Simulation summary

## rhombohedral Li₅ON (No. 160)
DFT-HSE06 results
calculated lowest direct bandgap: 3.78 eV
crystal density: 1.89 g/cm³

## CuZnBS3 (Cc)
DFT-HSE06 results
calculated lowest direct bandgap: 3.20 eV

## LiMgAs (F-43m)
r2SCANh results
calculated lowest direct bandgap: 2.85 eV
crystal density: 3.02 g/cm³
decomposition energy ΔE_d (compound minus competing phases): -88 meV atom⁻¹

## cubic perovskite RbSnBr₃ (No. 221)
HSEsol results
calculated lowest direct bandgap: 0.59 eV
bandgap calculated with spin–orbit coupling (SOC): 0.20 eV
crystal density: 3.86 g/cm³
decomposition energy ΔE_d (compound minus competing phases): 43 meV atom⁻¹

## salesite (Cu(IO₃)(OH))
DFT-HSE06 results
calculated lowest direct bandgap: 4.11 eV

## orthorhombic Sr₂CdP₂ (No. 36)
DFT-HSE06 results
calculated lowest direct bandgap: 1.61 eV

## triclinic CsCoI₄ (No. 2)
r2SCAN+U+rVV10 results
calculated lowest direct bandgap: 1.14 eV

## cristobalite-like GeSe₂ (No. 122)
r2SCAN+rVV10 results
calculated lowest direct bandgap: 2.17 eV
experimental value: GeSe2 (P21/c): band gap = 2.5 eV (crystalline)

## PbFCl-type LaSF
DFT-HSE06 results
calculated lowest direct bandgap: 2.39 eV
experimental value: band gap = 2.71 eV (powder, diffuse reflectance)

## rhombohedral Na₅Ag₂Cl₇ (No. 166)
DFT-HSE06 results
calculated lowest direct bandgap: 3.64 eV

## rhombohedral Sr₂Zn₂ZrN₄ (No. 166)
DFT-HSE06 results
calculated lowest direct bandgap: 2.33 eV

## orthorhombic NaBaBi (No. 62)
DFT-HSE06 results
calculated lowest direct bandgap: 1.13 eV

## orthorhombic Cs₂CrO₄ (No. 63)
DFT-r2SCAN results
calculated lowest direct bandgap: 3.32 eV

## monoclinic Tl₂Hg₃Se₄ (No. 15)
DFT-HSE06 results
calculated lowest direct bandgap: 1.91 eV
experimental value: optical gap = 1.57 eV (at an unstated temperature)

## tetragonal Mn₄ON₂ (No. 137)
DFT-r2SCAN results
calculated lowest direct bandgap: 0.55 eV

## monoclinic Fe₂P₂O₇ (No. 14)
r2SCAN+U results
calculated lowest direct bandgap: 3.46 eV

## rhombohedral TlSbTe₂ (No. 166)
DFT-HSE06 results
calculated lowest direct bandgap: 0.33 eV

## tetragonal Pb₂InBr₄Cl (No. 140)
DFT-HSE06 results
calculated lowest direct bandgap: 3.29 eV

## triclinic CsPO₂S (No. 2)
r2SCAN0 results
calculated lowest direct bandgap: 6.57 eV
crystal density: 3.22 g/cm³
decomposition energy ΔE_d (compound minus competing phases): 8 meV atom⁻¹

## KLi(OCN)2 (C2/m)
DFT-HSE06 results
calculated lowest direct bandgap: 5.93 eV

## thortveitite-type In₂Si₂O₇
DFT-HSE06 results
calculated lowest direct bandgap: 4.82 eV
crystal density: 5.01 g/cm³
decomposition energy ΔE_d (compound minus competing phases): -12 meV atom⁻¹
experimental value: density = 5112 kg/m³

## rhombohedral RbAcMg₂S₄ (No. 166)
r2SCAN+rVV10 results
calculated lowest direct bandgap: 3.37 eV

## cubic RbGeBr3 (Pm-3m)
DFT-HSE06 results
calculated lowest direct bandgap: 0.74 eV

## orthorhombic CsAu (No. 62)
DFT-HSE06 results
calculated lowest direct bandgap: 0.85 eV
bandgap calculated with spin–orbit coupling (SOC): 0.85 eV
experimental value: CsAu (Pm-3m): optical gap = 2.5 eV (strong excitonic absorption threshold, weaker absorption at lower energies, optical absorption)

## Ba3SeCl4 (I4/mcm)
DFT-PBE results
calculated lowest direct bandgap: 3.10 eV

## triclinic Sr₂(SeO₃)(SeO₄) (No. 2)
r2SCANh results
calculated lowest direct bandgap: 5.50 eV
crystal density: 4.36 g/cm³
decomposition energy ΔE_d (compound minus competing phases): 10 meV atom⁻¹

## hexagonal TlBO₂ (No. 187)
DFT-HSE06 results
calculated lowest direct bandgap: 3.66 eV

## Cs3Ca2Cl7 (I4/mmm)
DFT-HSE06 results
calculated lowest direct bandgap: 6.67 eV

## trigonal CsBiF₄ (No. 164)
DFT-HSE06 results
calculated lowest direct bandgap: 6.11 eV
crystal density: 5.75 g/cm³
decomposition energy ΔE_d (compound minus competing phases): 43 meV atom⁻¹

## cubic Li₃La₃Bi₄ (No. 220)
DFT-HSE06 results
calculated lowest direct bandgap: 0.61 eV

## rhombohedral NaSbTe₂ (No. 166)
DFT-HSE06 results
calculated lowest direct bandgap: 1.47 eV
experimental value: NaSbTe2 (alloy, Fm-3m): band gap = 0.47 eV

## tetragonal Rb₂NaVO₄ (No. 113)
DFT-HSE06 results
calculated lowest direct bandgap: 5.27 eV